First-principles data

AuInCr4Se8 (space group F-43m) by MACE-MPA-0 (machine-learned potential) → K_0 65 GPa
phoenicochroite (CrPb2O5), +0.8% uniaxial strain along [100] by r2SCAN → distance from chromium to the furthest atom in its first coordination sphere 1.654 Å, avg. transverse strain ε_T -0.233 %
Li2TaNbO6 (space group P4/m, #83) by SevenNet-l3i5 (machine-learned potential) → volume 12 A^3/atom
Pb3Ge7 (space group R3m, #160), on the lattice of Sn3Ge7 by PBEsol → calculated E_gap 0.0 eV
cotunnite-type calcium hydride (space group Pnma, #62), +6.75% shear strain between [001] and [100] by PBE → mean nearest-neighbour distance 2.282 Å, distance from calcium to the closest atom in its first coordination shell 2.212 Å, distance from calcium to the furthest atom in its first coordination sphere 2.698 Å
TaSnS2Se2, sheet, +1.6% biaxial strain in its plane by LDA → D(E) averaged from about 0.2 eV below to about 0.2 eV above E_F 0.392 states/eV per atom, strain-induced change in total energy 3.737 meV per atom, average in-plane stress σ_2D (+ tensile, − compressive) 1.071 N/m
SrPbIr2O6 (space group Pmn2_1, #31) by SevenNet-l3i5 (machine-learned potential) → volume 13 A^3/atom
AgCu2In (space group R-3m), at 4.5 GPa by LDA → D(E) averaged from about 0.2 eV below to about 0.2 eV above E_F 0.257 states/eV per atom
dimolybdenum nitride (space group R-3m, #166) by PET-OMat-S (machine-learned potential) → volume 12 A^3/atom; vs measured: Mo2N (I41/amd): volume 11.76 Å³/atom (diffraction)
LiGa3 (space group Pm-3m, #221), on the lattice of LiAl3 by PBEsol (remark: without LO-TO splitting) → maximum zone-center phonon frequency (no LO-TO splitting) 314 1/cm
In4P3As (space group I-42m, #121) by mBJ → hole effective mass (harmonic mean over directions) 0.211 m0
ReW2O9 (space group P-3m1, #164), -3% uniaxial strain along [11-20] by LDA → D(E) averaged from about 0.4 eV below to about 0.4 eV above E_F 0.136 states/eV per atom, strain-induced change in total energy 8.787 meV per atom, longitudinal stress in uniaxial tension (+) or compression (−) -6.713 GPa
NbSn2 (space group Fddd, #70), +1.2% uniaxial strain along [001] by PBEsol → lattice constant a 5.610 Å, lattice parameter b 9.784 Å, c-axis length 19.29 Å, density 8.290 g/cc, mean nearest-neighbour distance 2.872 Å, distance from niobium to the closest atom in its first coordination shell 2.821 Å; vs measured: NbSn2 (Fddd): a = 5.626, b = 9.874, c = 19.116 Å (diffraction, on the paper's own axes); unstrained NbSn2 (Fddd): density 8.08 g/cm³
Li3Ni3MnO8 (space group C2/m, #12) by r2SCAN → magnetic moment 0.4 μB/atom
Sn2CGe (space group P3m1) by SevenNet-0 (machine-learned potential) (remark: doubtful: it relaxed to a cell whose proportions differ from the given one's by over 8%) → formation enthalpy 0.6 eV/atom
B20 nickel monosilicide (space group P2_13, #198) by LDA → volume 11 A^3/atom; vs measured: NiSi (Pnma): volume 12.10 Å³/atom (diffraction)
Mg3Bi2 (space group Pn-3m) by PBE (remark: doubtful: it includes the strain energy of another functional's geometry) → formation enthalpy -0.1 eV/atom; vs measured: Mg3Bi2 (La2O3 type (D5_2), P-3m1): formation enthalpy -155 kJ/mol (298 K)
Ti2AgCu (space group P4mm, #99) by EAM (force field) (remark: doubtful: it relaxed to a cell whose proportions differ from the given one's by over 8%) → volume 16 A^3/atom
Sn5C4Ge (space group R3m, #160), +1.5% biaxial strain in the (0001) plane by rev-vdW-DF2 → D(E) averaged from about 0.2 eV below to about 0.2 eV above E_F 0.158 states/eV per atom, strain-induced change in total energy 1.679 meV per atom, half-trace of the in-plane stress tensor (compression negative) 1.546 GPa
CoNiSi2 (space group P2_1, #4), -3% uniaxial strain along [100], other dimensions held by PBEsol → D(E) averaged from about 0.2 eV below to about 0.2 eV above E_F 0.384 states/eV per atom, strain-induced change in total energy 11.75 meV per atom, longitudinal stress in uniaxial tension (+) or compression (−) -12.06 GPa
GeSi3O8 (space group Immm, #71), +2.25% biaxial strain in the (001) plane by mBJ → calculated E_gap 5.0 eV
SrPbTi2O6 (space group P4/mmm, #123), -3% biaxial strain in the (001) plane, other dimensions held by vdW-DF-cx → hole effective mass (harmonic mean over directions) 0.746 m0
Mo4SeTe7 (space group Pm, #6), +3% biaxial strain in the (001) plane by rev-vdW-DF2 → electron effective mass 0.74 m0
tin monotelluride (space group R-3m, #166) by r2SCAN (remark: doubtful: it includes the strain energy of another functional's geometry) → formation enthalpy -0.2 eV/atom; vs measured: SnTe (NaCl structure (B1), Fm-3m): formation enthalpy -61.2 kJ/mol (298 K)